Calculated properties

r2SCAN+rVV10 run on BGaAl3As5 (space group Imm2, No. 44) finished: atomic volume = 20.8 Å3/atom
r2SCAN+D3(BJ) run on Ti3S3SeTe2 (space group P31m) finished: lowest optical phonon frequency at Γ (imaginary shown as negative) = 100.5 cm⁻¹
HSE06 run on 1T-palladium diselenide (space group P-3m1, No. 164), -2% uniaxial strain along [0001] finished: density of electronic states g(E) within roughly 0.2 eV on either side of the Fermi level = 0.301 states/eV per atom, average Fermi velocity = 5.314 10⁵ m/s, elastic strain energy = 0.850 meV atom⁻¹, axial stress under uniaxial loading (tensile positive) = -0.389 GPa
GFN1-xTB (tight binding) run on Al2PAs (space group R3m, No. 160) finished: C44 = 29.42 GPa, Poisson's ratio (Voigt–Reuss–Hill average) = 0.290, Vickers hardness (empirical model) = 5.071 GPa, isotropic aggregate V_P = 6.056 km/s, speed of sound (shear waves, polycrystal) = 3.294 km/s, Debye temperature (elastic) = 393.8 K
MACE-MPA-0 (machine-learned potential) run on CuNiTa (space group P-6m2, No. 187) (remark: without LO-TO splitting) finished: ω_max(Γ) = 243 cm⁻¹
r²SCAN run on GaCsSe2 (space group C2/c, No. 15) finished: density = 4.278 g/cm³, mean distance to the closest neighbouring atom = 2.768 Å, lattice parameter a = 7.759 Å, unit cell dimension b = 12.69 Å, lattice parameter c = 6.196 Å, β (conventional cell) = 113.5 deg [measured: a = 7.646, b = 12.534, c = 6.163 Å (single crystal, 123 K, single-crystal X-ray diffraction, on the paper's own axes)]
HSE12s+SOC run on SrYAgTe3 (space group Cmcm) finished: calculated smallest direct gap = 1.460 eV
r2SCAN+D3(BJ) run on Cs6OPo2 (space group P-3m1, No. 164) (remark: without LO-TO splitting) finished: ω_max(Γ) = 218 cm⁻¹
PBEsol run on PbAuPr (space group P63mc, No. 186) finished: magnetization M = 0.72 μB/atom
PBEsol run on Nb2Cu4TlKS8 (space group Pm, No. 6) (remark: doubtful: the cell and its end members may not have kept one structure) finished: energy of mixing ΔE_mix (reference states: KCu2NbS4 and TlCu2NbS4, both in space group Ama2) = -0.150 meV atom⁻¹
r²SCAN run on diantimony pentoxide (Sb2O5) (space group Fdd2, No. 43), +1% biaxial strain in the (001) plane (remark: doubtful: two programs disagree under PBEsol) finished: mean in-plane stress σ_∥ (positive = tensile) = 1.154 GPa
PBEsol run on CdLaSi (space group I41md, No. 109) finished: E_form = -0.51 eV/atom
PBEsol run on BaSr5O6 (space group P-62m) finished: E_form = -2.70 eV/atom
PBEsol run on SnAuZr3Hf3 (space group R3, No. 146) finished: E_form = -0.37 eV/atom
LDA run on wurtzite manganese(II) telluride (remark: not the ground state) finished: lowest optical phonon frequency at Γ (imaginary shown as negative) = 36.31 cm⁻¹
HSE06 run on Sc3AgGa5 (space group P-62m) finished: calculated band-gap energy = 0.00 eV
r2SCAN+D3(BJ) run on BiSnTe3 (space group R-3, No. 148) finished: lowest optical phonon frequency at Γ (imaginary shown as negative) = 31.12 cm⁻¹
BLYP run on AgPdNi3 (space group C2/c, No. 15) (remark: doubtful: it includes the strain energy of another functional's geometry) finished: energy of mixing ΔE_mix (reference states: Pd4Ag and Ni4Ag, both in space group Immm) = 30.55 meV atom⁻¹
r2SCAN+D3(BJ)-ATM run on Si5C3 (space group R3m, No. 160), +1% uniaxial strain along [0001] finished: calculated band-gap energy = 0.00 eV
r²SCAN run on Mg2Ca4Te5S (space group C2/m, No. 12) finished: ⟨ε_∞⟩ = 6.109, directionally averaged long-wavelength refractive index = 2.472
EAM (force field) run on TaW7 (space group P4/mmm) finished: C44 = 150.2 GPa, Poisson's ratio (Voigt–Reuss–Hill average) = 0.288, isotropic aggregate V_P = 5.068 km/s, speed of sound (shear waves, polycrystal) = 2.763 km/s, Debye temperature (elastic) = 363.7 K
r²SCAN run on Zn5S4Te (space group R3m), at 3 GPa finished: lowest optical phonon frequency at Γ (imaginary shown as negative) = 35.85 cm⁻¹
GFN1-xTB (tight binding) run on CV2 (space group P-3m1), +1.2% uniaxial strain along [11-20] finished: lowest optical phonon frequency at Γ (imaginary shown as negative) = 146.7 cm⁻¹
HSE06 run on Zn3Hg2MgTe6 (space group P3m1, No. 156), -3.6% uniaxial strain along [0001] finished: calculated smallest direct gap = 1.248 eV, elastic strain energy = 9.092 meV atom⁻¹, axial stress under uniaxial loading (tensile positive) = -2.504 GPa